WC predicts that Co₂Ge₂Si in P-3m1 has a calculated band gap of 0.00 eV.
PBEsol gives Na₂HgSiSe₄ in I-42m a formation energy of -0.62 eV/atom.
r2SCAN gives Pd₃FeCu₂ in P4/mmm a density of states within about 0.2 eV of the Fermi level of 0.383 states/eV per atom, a spin polarisation near the Fermi level of -45.98 % and a largest spin moment on one atom of 3.489 μB.
HSE06 predicts that rhombohedral Sb in R-3m (-1.5% biaxial strain in the (10-10) plane) has a volume of 30.6 Å³/atom. In experiments on unstrained Sb (R-3m), the volume is 30.14 Å³/atom (diffraction).
MS0 predicts that Sr2PdAg in R3m has a density of states within about 0.2 eV of the Fermi level of 0.613 states/eV per atom and a mean Fermi velocity of 5.087 10⁵ m/s.
MACE-MPA-0 (machine-learned potential) predicts that InAu₂Bi in Pm (4 GPa) (remark: doubtful: it relaxed to a cell whose proportions differ from the given one's by over 8%) has a lowest optical phonon at the zone centre (negative if imaginary) of 33.14 cm⁻¹.
PBEsol gives NaLiCdO₂ in C2/m (+2.25% (001) biaxial strain, out-of-plane dimension fixed) a calculated smallest direct gap of 1.005 eV.
r2SCAN predicts that chalcopyrite CuGaS2 in I-42d (-1.5% biaxial strain in the (001) plane) (remark: without LO-TO splitting) has a highest zone-center phonon frequency of 368 cm-1. As measured, unstrained CuGaS2 (chalcopyrite, I-42d) has a highest zone-centre phonon of 372 cm⁻¹ (Raman spectroscopy).
PBEsol gives AuAgCl₆ in R-3 (under biaxial strain of -1.5% in the (0001) plane) (remark: without LO-TO splitting) a highest zone-center phonon frequency of 308 cm-1.
PET-OMat-S (machine-learned potential) gives TiMo₂ in Cmmm (remark: without LO-TO splitting) a highest zone-center phonon frequency of 271 cm-1.
r2SCAN predicts that 4H-ZnS in P63mc (-0.5% uniaxial strain along [0001]) has a calculated smallest direct gap of 2.784 eV. Measurements on unstrained ZnS (4H, P63mc) find a band gap of 3.85 eV.
PBEsol predicts that CaIn2Sn2 in P-3m1 (on the lattice of CaIn2Ge2) has a resistivity times mean free path, ρλ (along c) of 59.17 10⁻¹⁶ Ω m².